DFT results

Compound & Symmetry & System & Method & Volume per atom [Å³/atom] & lab value \\
\hline
C15 YRh$_2$ & - & biaxial ε$_∥$ = -1.5%, (001) plane & DFT-PBEsol & 17 & unstrained YRh2 (Fd-3m): volume = 17.49 Å³/atom (diffraction) \\
monoclinic In$_5$GaSb$_6$ & C2/m & at p = 1 GPa & DFT (r2SCAN) & 27 & - \\